First-principles data

1. GeSi2C2Sn (space group Cm): PBEsol+D3 D(E) averaged from about 0.2 eV below to about 0.2 eV above E_F 0.110 states/eV per atom
2. PbSnSeTe (space group R3m): DFT-PBEsol cell volume per atom 30 Å³/atom
3. MgSiN2 (space group P3m1), (11-20)-oriented surface, 7.7 Å slab: DFT-r2SCAN CBM depth below vacuum 2.8 eV
4. Hf4TiC5 (space group C2/m), Mn substitutional on Hf (MnHf) (site 2 of 2), substituted fraction x = 1/12: DFT-r2SCAN spin polarisation near the Fermi level 1.59 %
5. Sn2Ge3Se2Te3 (space group Cm), (010) surface, 8.3 Å film: DFT-PBEsol average nearest-neighbor distance 2.706 Å, slab thickness d between the centres of the outermost atoms 6.735 Å, minimum atomic pair distance r_min 2.508 Å
6. GeSi4 (space group C2/m), (100)-oriented surface, 16.9 Å layer with hydrogen surface passivation: HSE06@PBE computed direct band gap 1.554 eV
7. Ti2SiGe (space group P-6m2), (11-20)-oriented surface, 5.2 Å slab: DFT (LDA) D(E) averaged from about 0.2 eV below to about 0.2 eV above E_F 0.911 states/eV per atom
8. PdIn (space group P4/mmm), neutral Pd vacancy (VPd), +1% biaxial strain in the (001) plane, 32-atom supercell: DFT-PBE D(E) averaged from about 0.4 eV below to about 0.4 eV above E_F 0.395 states/eV per atom
9. SrZn2N2 (space group P-3m1), (11-20) surface, 3.6 Å film: DFT (LDA) valence band maximum below the vacuum level 3.5 eV
10. K4SeS (space group P4/mmm): PET-OMat-S+D3(BJ) (machine-learned potential) G_Hill 8.27 GPa, Young's modulus (Voigt–Reuss–Hill average) 21.84 GPa, mixing enthalpy with respect to Fm-3m K2Se and Fm-3m K2S 2.735 meV/atom, Poisson's ratio ν_H in the Hill approximation 0.321, longitudinal sound speed in the polycrystalline material 3.844 km s⁻¹, polycrystalline transverse sound velocity 1.972 km s⁻¹
11. ZrTe5 (space group Cmcm), 2D sheet, N = 2 layers: DFT (LDA) (remark: doubtful: the k-points may have missed a band edge, or a crossing of bands) CBM depth below vacuum 4.6 eV
12. CuPt-ordered GaAlAs2, (11-20)-oriented surface, 16.1 Å slab: HSE06@PBE computed direct band gap 1.832 eV
13. GaSb, film, in (10-10) orientation,, about 11 Å thick, with arsenic in place of the outermost antimony: DFT-PBEsol CBM depth below vacuum 4.2 eV
14. AgIn, (100) film, about 7 Å thick (on the ordered crystal's own axes), with Sn for the outermost In: DFT-PBEsol electron work function 4.3 eV
15. GaAlO3 (space group R-3): HSE06@PBE computed direct band gap 5.560 eV; vs lab value: GaAlO3 (alloy, R-3c): band gap = 6.45 eV (film, XPS energy-loss onset)
16. V6GaSi (space group Pm-3), As substitutional on Si (As(Si)), substituted fraction x = 1/4: DFT-PBE largest atomic spin magnetic moment 0.140 μB